Sc5Pt4Ga(110) surface (P4/mmm, no. 123), thickness t = 9.3 Å; HSE06; DOS within ~0.2 eV of E_F: 0.337 states/eV per atom
Ti2SiN (P6_3/mmc, no. 194), bismuth at the silicon position, 1/8 substitution; vdW-DF2 (remark: doubtful: it includes the strain energy of another functional's geometry); substitution energy: 2.32 eV
ordered Ga0.4Al0.6N (Imm2, no. 44), cadmium at the aluminum position (site 2 of 2), 1/15 substitution; HSE06; computed largest energy gap near the Fermi level: 3.181 eV; computed ε(lowest unoccupied) − ε(highest occupied): 0.379 eV; net μ_spin per cell: 1 Bohr magnetons; largest on-site spin moment: 0.182 Bohr magnetons [experiment: Ga0.4Al0.6N (alloy, wurtzite, P63mc): band gap = 4.72 eV (film, 295 K, optical transmission)]
CoCu3Sn6(001) surface (P2_1/c, no. 14), thickness t = 9.1 Å; PBEsol; work function: 4.21 eV
CsLiTeCl6 (P312), (11-20) surface, 6.6 Å film; PBEsol; surface formation energy: 0.21 J/m²
SrCoAsO6(11-20) surface (P312, no. 149), thickness t = 4.9 Å; r²SCAN+rVV10; electron affinity: 6.18 eV
Ta2VC2, slab model of the (11-20) surface, thickness t ≈ 9 Å (ordered-cell indices), Hf substitution at the outermost Ta sites; PBEsol; ⟨d_NN⟩: 2.056 Å; distance between the outermost atomic planes: 7.853 Å; nearest-neighbour distance from a substitution site to the rest of the slab: 2.110 Å
Y2Ti2O5S2 (I4/mmm, no. 139); HSE06; computed band gap E_g: 1.98 eV [experiment: band gap = 1.9 eV (Ruddlesden-Popper type layered perovskite, tetragonal, powder, UV-vis diffuse reflectance spectroscopy)]
Ti2V5W5 (P3m1, no. 156); rSCAN; DOS within ~0.4 eV of E_F: 1.158 states/eV per atom
AgCuIn2S4 (I-42m); PBEsol; second-order elastic constant C44: 29.61 GPa; Hill-averaged Poisson ratio: 0.363; longitudinal wave speed c_L in a polycrystal: 4.461 km/s; isotropic aggregate V_S: 2.070 km/s; elastic Debye temperature θ_D: 247.0 K
MnFe3Ni2(001) surface (C2/m, no. 12), thickness t = 10.4 Å; PBEsol (remark: doubtful); work function: 4.64 eV
CoPd3Se6 (R-3, no. 148); HSE06; computed band gap E_g: 0.00 eV
Ru3Ir2Cu2Al3 (P-1, no. 2); r²SCAN+D3(BJ); DOS within ~0.4 eV of E_F: 0.848 states/eV per atom
AsSeCl (P6_3mc, no. 186), 2D form, 5-layer slab; LDA; cleaving energy: 0.35 J/m²
HgAsP(11-20) surface (R3m, no. 160), thickness t = 3.5 Å; optB88-vdW; work function: 4.48 eV
HfTi3S2Se4Te2 (Cm, no. 8); rev-vdW-DF2; cell volume per atom: 23.3 Å^3/atom